Compound & Symmetry & Case & Functional & Remark & Result & experiment \\
\hline
argyrodite Li$_6$PO$_5$Br & - & - & MACE-MPA-0 (machine-learned potential) & - & bulk modulus 64 GPa & - \\
UIrGa$_5$ & P4/mmm & +0.5% uniaxial strain along [100] & DFT-PBEsol & without LO-TO splitting & highest zone-center phonon 249 cm-1 & - \\
Mn3FePd4 & P4/mmm & - & DFT-PBEsol & not the ground state & lowest optical phonon at the zone centre (negative if imaginary) 70.10 cm⁻¹ & - \\
Sc$_3$FeO$_6$ & Cmc2$_1$ & spins ferromagnetic & LAK & - & largest spin moment on one atom 3.973 μB & - \\
HfCo2Ni2Ga3 & P-4m2 & - & DFT-r2SCAN & - & density of states within about 0.2 eV of the Fermi level 0.756 states/eV per atom & - \\
HgBr & I4/mmm & - & HSEsol & - & calculated smallest direct gap 3.505 eV & - \\
MnPt$_2$ & I4$_1$/amd & - & DFT-r2SCAN & - & density of states within about 0.4 eV of the Fermi level 0.492 states/eV per atom; largest spin moment on one atom 3.992 μB & - \\
ordered Ba$_{0.5}$Ca$_{0.5}$CoSi & P4mm & - & DFT-r2SCAN & - & density 4.289 g/cm³; mean distance to the nearest neighbour 2.554 Å; lattice constant a 3.890 Å; lattice constant c 8.994 Å; mean distance from the Co site to its 4 nearest neighbours 2.247 Å & - \\
Zr4Au4AlGa3 & P-43m & - & DFT-r2SCAN & - & volume 21 Å³/atom & - \\
In$_2$Si$_2$O$_7$ & Fd$\bar{3}$m & -1% biaxial strain in the (001) plane & DFT-r2SCAN & - & volume 9 Å³/atom & unstrained In2Si2O7 (C2/m): volume 11.89 Å³/atom (300 K, diffraction) \\
C$_{18}$H$_4$F$_4$N$_4$S$_4$ & P$\bar{1}$ & at 2 GPa & r2SCAN+rVV10 & - & volume 11 Å³/atom & C18H4F4N4S4 (P-1) at ambient pressure: volume 12.15 Å³/atom (93 K, diffraction) \\
KCdCO$_3$F & P$\bar{6}$m2 & at 1.5 GPa & DFT-r2SCAN & - & volume 14 Å³/atom & KCdCO3F (P-6m2) at ambient pressure: volume 14.44 Å³/atom (293 K, diffraction) \\